Cd3HgO4 in Pm-3m by rMS-RPBEl → computed E_gap 0.00 eV
Mg2SiO4 (dimagnesium silicate) in P-3m1 by GW (G0W0 from r²SCAN) → computed E_g (direct) 7.859 eV; vs experiment: Mg2SiO4 (forsterite, Pnma): band gap 8.4 eV (single crystal)
B2Al4P5As in P3m1, -0.75% biaxial strain in the (0001) plane by CHGNet 0.3.0 (machine-learned potential) (remark: without LO-TO splitting) → highest phonon wavenumber at q = 0 (without LO–TO splitting) 680 cm^-1
LaIrPt in P-6m2 by HSE06 → computed E_gap 0.00 eV
LaLiOSe in P4/nmm by PBEsol → θ_D from the mean sound velocity 337.9 K
B2Al2P3As in P3m1 by PET-OMat-S (machine-learned potential) → arithmetic mean of the Voigt and Reuss shear moduli 68.64 GPa, Young's modulus (Voigt–Reuss–Hill average) 167.5 GPa, C11 177.3 GPa, C12 50.80 GPa, C13 42.61 GPa, C33 286.0 GPa
Ta2Pd in I4/mcm by r2SCAN → average DOS within approximately ±0.2 eV of the Fermi level 0.869 states/eV per atom, Drude ħω_p (rms average over x, y and z) 3.671 eV, Drude ħω_p (ab-plane component) 3.201 eV, intraband plasma energy for polarisation parallel to the c axis 4.465 eV, orientation-averaged ρλ product 12.92 10⁻¹⁶ Ω m², resistivity–mean free path product in the basal plane 15.87 10⁻¹⁶ Ω m²
Hf4AgCu in P4/mmm by TM → volume 19.1 A^3/atom
Nb3Mo2WB6 in C2 by LAK → computed E_gap 0.00 eV
ordered GaSe0.75S1.25 in P1, under biaxial strain of -1.2% in the (001) plane by LDA → computed E_g (direct) 0.991 eV
RbAuSe2O8 in P-1 by PBEsol → computed E_gap 2.06 eV
W2Nb2Si7Ge in I4mm by PET-MAD-S 1.6 (machine-learned potential) → arithmetic mean of the Voigt and Reuss shear moduli 158.2 GPa, Young's modulus (Voigt–Reuss–Hill average) 365.2 GPa, C11 379.2 GPa, C12 38.83 GPa, C13 79.91 GPa, C33 436.9 GPa
CsNaPdH2 in I4mm, +0.75% biaxial strain in the (001) plane by HSE12s → computed E_gap 0.79 eV
In4GaAlAs6 in P3m1 by PET-OMAD-S+D3(BJ) (machine-learned potential) (remark: without LO-TO splitting) → highest phonon wavenumber at q = 0 (without LO–TO splitting) 355 cm^-1
MgGa2SiN4 in I-42m, under biaxial strain of +3% in the (001) plane by PBEsol (remark: doubtful: two programs disagree under PBEsol) → c-axis lattice thermal conductivity at 300 K 52.96 W/(m K)
rhombohedral double perovskite Ba2BiTaO6, at 10 GPa by HSE06 → computed E_g (direct) 3.416 eV; vs experiment: Ba2BiTaO6 (R-3): band gap 3.2 eV (film, 40 nm, optical absorption)
CeLiGe in P6_3/mmc by HSE06 → net spin moment 0.34 μ_B/atom
Pd2CuSn4 in R-3m, at 4 GPa by HSE06 → volume 20.0 A^3/atom
MoPt2Co in P4/mmm by HSE12s → volume 14.6 A^3/atom
SrPdRuGe2 in F222 by HSE06 → volume 19.2 A^3/atom
KAlGeO4 in I-4 by LDA → volume 15.2 A^3/atom
Ta2V3C2N3 in P-6m2 by r²SCAN+D3(BJ) → computed E_gap 0.00 eV
ordered Ba0.5Sr0.5Pb2Te3 in C2/m, uniaxial strain ε = -2.4% along [010] by HISS+SOC (remark: doubtful: the step to a band edge, which was taken from another method's bands, may not hold here) → computed E_gap 1.01 eV
CdPbSe2 in P4/mmm by r²SCAN+SOC → volume 26.2 A^3/atom
CSi7 in R3 by GFN1-xTB (tight binding) → average DOS within approximately ±0.2 eV of the Fermi level 0.140 states/eV per atom
Ca2Hf3O8 in C2/m by SOGGA (remark: doubtful: it includes the strain energy of another functional's geometry) → E_form -3.42 eV/atom
ScIn2N3 in Immm by PBEsol → S-wave velocity of the polycrystalline material 3.816 km s⁻¹, θ_D from the mean sound velocity 549.7 K
SiP (silicon monophosphide) in R3m by evGW0@PBEsol → computed E_gap 0.82 eV; vs experiment: SiP (Cmc21): band gap 1.71 eV
CsHBrI in Pm by PBEsol (remark: without LO-TO splitting) → highest phonon wavenumber at q = 0 (without LO–TO splitting) 935 cm^-1
wolframite-type nickel(II) molybdate, biaxially strained by +2% in the (010) plane, cell otherwise fixed by r2SCAN (remark: not the ground state) → frequency of the lowest Γ-point optical mode (negative values denote imaginary frequencies) 88.94 cm^-1
Sr2EuAl in P4mm by HISS → average DOS within approximately ±0.2 eV of the Fermi level 0.564 states/eV per atom, spin polarisation in the vicinity of the Fermi level -9.99 %, arithmetic mean of the Voigt and Reuss shear moduli 13.47 GPa, Young's modulus (Voigt–Reuss–Hill average) 32.12 GPa, C11 38.77 GPa, C12 4.49 GPa
Co2GeS4 in I-42m by vdW-DF-cx → computed E_gap 0.00 eV